PET-MAD-S 1.6 (machine-learned potential) gives Zn₂CdMg₂O₅ in R3̄m (uniaxial strain ∥ [11̄00]: +0.75%) (remark: doubtful: the result may have an error that comes from the set-up or the analysis) a mean lattice thermal conductivity at 300 K of 5.949 W/(m K), a lattice thermal conductivity across the c axis at 300 K of 6.681 W/(m K), a lattice thermal conductivity along the c axis at 300 K of 4.484 W/(m K) and a mean lattice thermal conductivity at 300 K with a single isotope of each element of 6.039 W/(m K).

PBEsol+D3(BJ) gives InGaAsN in P3m1 (remark: doubtful: it includes the strain energy of another functional's geometry) a formation energy of 0.06 eV/atom.

PET-OMAD-S (machine-learned potential) gives Pt₂NbAl in P4/mmm a lowest optical phonon at the zone centre (negative if imaginary) of 80.24 cm⁻¹.

r²SCAN predicts that AgF₃ (silver(III) fluoride) in P6₃22 has a density of 5.017 g/cm³, a mean distance to the nearest neighbour of 2.050 Å, a lattice constant a of 5.042 Å, a lattice constant c of 4.957 Å and a mean distance from the Ag site to its 6 nearest neighbours of 2.050 Å.

r²SCAN predicts that Sb₃AlPAs₃ in R3m (remark: doubtful: it relaxed to a cell whose proportions differ from the given one's by over 8%) has a mean electronic relative permittivity of 10.48 and a long-wavelength refractive index (mean over directions) of 3.237.

GGA-PBEsol predicts that AgYAs in P6̄m2 has a resistivity times mean free path, ρλ (mean over directions) of 15.03 10⁻¹⁶ Ω m², a resistivity times mean free path, ρλ (in the basal plane) of 15.46 10⁻¹⁶ Ω m², a resistivity times mean free path, ρλ (along c) of 14.25 10⁻¹⁶ Ω m², a Poisson's ratio (Hill average) of 0.312, a longitudinal speed of sound in a polycrystal of 4.462 km/s and a transverse speed of sound in a polycrystal of 2.330 km/s.

HSE gives tetragonal tungstic oxide in P4/nmm a lattice constant a of 5.280 Å, a lattice constant c of 3.981 Å, a density of 6.936 g/cm³, a mean distance to the nearest neighbour of 1.807 Å, a shortest distance from W to its first shell of neighbours of 1.725 Å and a longest distance from W to its first shell of neighbours of 1.888 Å. Measurements on it find a = 5.25, c = 3.915 Å (tetragonal, above 700 °C). Measurements on WO3 (monoclinic, P21/c) find a density of 7.2 g/cm³.

GGA-PBEsol predicts that Al₂LaMg in P4/mmm has a bulk modulus of 57 GPa.

PET-OMat-S (machine-learned potential) gives Cu₄Ti₃ in I4/mmm (-2% equibiaxial strain in (001)) a volume of 13.7 Å³/atom. In experiments on unstrained Cu4Ti3 (I4/mmm), the volume is 13.86 Å³/atom (diffraction).

rVV10 predicts that Br₄I₃Cl in Imm2 (remark: doubtful) has a hole mass (harmonic mean over directions) of 0.595 m_e.

GGA-PBEsol gives AgLaNa₂I₆ in P3̄m1 a formation energy of -1.20 eV/atom.

HSE gives ZnAuMo in P4mm a density of states within about 0.2 eV of the Fermi level of 0.497 states/eV per atom, a shear modulus (Hill average) of 51.08 GPa, a Young's modulus (Hill average) of 138.8 GPa, an elastic constant C11 of 307.7 GPa, an elastic constant C12 of 80.70 GPa and an elastic constant C13 of 127.2 GPa.